DFT results

[DFT (PBEsol)] orthorhombic Mo2C, (010) slab, t_film = 6.0 Å: calculated band gap = 0.00 eV [experiment: bulk Mo2C (Pbcn): band gap 0 eV (a metal, no gap)]
[r2SCAN+rVV10] TaVO5 (space group P2_1/m): calculated band gap = 1.92 eV
[B3LYP] YSc2N3 (space group Cmcm), (001) slab, t_film = 11.7 Å: calculated band gap = 1.59 eV
[DFT (PBEsol)] InAlAsN (space group P3m1): calculated band gap = 0.00 eV
[rev-vdW-DF2] WO2Cl2 (space group Pmc2_1), two-dimensional structure, number of layers: 2: calculated band gap = 1.88 eV [experiment: bulk WO2Cl2 (Cc): band gap 2.8 eV (UV-vis diffuse reflectance)]
[DFT (PBE)] MnTe2 (space group Fd-3m): calculated band gap = 0.00 eV
[HSE06@PBE] Si2GeN4 (space group P2_1/m), (010) slab, t_film = 4.4 Å: calculated band gap = 1.94 eV
[HSE06@PBE] Li4Hf2MoWO12 (space group C2): calculated band gap = 4.64 eV
[PBE0@PBE] GeSiO4 (space group Pmn2_1): calculated band gap = 5.62 eV
[DFT (PBEsol)] Sr (space group Fm-3m): calculated band gap = 0.00 eV [experiment: band gap 0 eV (a metal, no gap)]
[PBE+D3(BJ)] CdBiO2Cl (space group P21/m): calculated band gap = 2.96 eV
[DFT (PBE)] Rh2CdSn (space group Fm-3m): calculated band gap = 0.00 eV
[DFT (PBE)] InGa3O6 (space group Cm): calculated band gap = 1.70 eV [experiment: (In0.25Ga0.75)2O3 (alloy): band gap 4.55 eV (film)]
[rev-vdW-DF2] 1T-HfS2, two-dimensional structure, number of layers: 3: calculated band gap = 1.15 eV [experiment: HfS2 (P-3m1): band gap 1.96 eV (n-type)]
[HSE06 hybrid DFT] BP (space group P6_3/mmc), two-dimensional structure, number of layers: 2: calculated band gap = 0.92 eV [experiment: bulk BP (adamantine, F-43m): band gap 2.0 eV (300 K)]
[HSE06 hybrid DFT] HfSnS2Se2 (space group Pm): calculated band gap = 0.00 eV
[DFT (PBEsol)] Fe3Co2Ni7 (space group P2/m): calculated band gap = 0.00 eV
[DFT (PBEsol)] TiO (space group P-6m2), (11-20) surface, 8.4 Å film: calculated band gap = 0.00 eV
[DFT (PBE)] WZrSi2, (010) film, about 10 Å thick (on the ordered crystal's own axes), with Ta for the outermost Zr: calculated band gap = 0.00 eV
[BLYP] Al2NP (space group P3m1): calculated band gap = 0.00 eV
[HSE06@PBE] orthorhombic MgSiN2, (100) slab, t_film = 8.0 Å: calculated band gap = 3.38 eV [experiment: bulk MgSiN2 (Pna21): band gap 5.6 eV (X-ray emission and absorption)]
[HSE06 hybrid DFT] SiP2O7 (space group P2_1/c): calculated band gap = 7.33 eV
[HSE06@PBE] alpha-GeTe (space group R3m), (11-20) slab, t_film = 16.9 Å: calculated band gap = 1.00 eV [experiment: bulk GeTe (R3m): optical gap 0.5 eV]
[DFT-LDA] NiCuIn (space group P3m1), (11-20) surface, 8.4 Å film: calculated band gap = 0.00 eV